CdZn$_{2}$SSe$_{2}$ (Cm) / r2SCAN / volume 23.4 Å³/atom
1T-NbTe$_{2}$ / rVV10 / volume 28.0 Å³/atom; vs measured: NbTe2 (C2/m): volume = 26.20 Å³/atom (diffraction)
V-Au compound VAu$_{4}$ (C2/m) / HISS / volume 17.4 Å³/atom
Cs$_{2}$Ga$_{2}$BrCl$_{5}$ (P1) / PBEsol / volume 34.5 Å³/atom